Simulation summary

Crystal; Symmetry; Method; Mean atomic volume [Å³/atom]; experiment
GeNbS₂; P6₃/mmc, no. 194; r²SCAN; 19.6; -
Mg₃Rh₄Zr; P4/mmm, no. 123; r²SCAN; 15.4; -
La₈Zn; I4/mmm, no. 139; r²SCAN; 33.8; -
MoNb₂Te₆; C2/m, no. 12; r2SCAN+rVV10; 26.9; -
O₆SbSr₂Tl; P2₁/c, no. 14; r²SCAN; 14.0; -
C₂MoSc₂; C2/c, no. 15; r²SCAN; 14.1; -
Ca₂Ga₃MnPt₄; P4̄m2, no. 115; r²SCAN; 18.6; -
NbP2O7; Pca21; r²SCAN; 14.5; NbP2O7 (Pa-3): volume = 13.20 Å³/atom (diffraction)
C6H6CdN10O2S; P-1; r2SCAN+rVV10; 11.9; volume = 12.39 Å³/atom (293 K, diffraction)
Mn₂P₁₂W; C2/c, no. 15; r²SCAN; 14.4; -
Ba2PbTeO6; C2/m; r²SCAN; 16.2; -
MgRuPt6; C2/m; r²SCAN; 15.2; -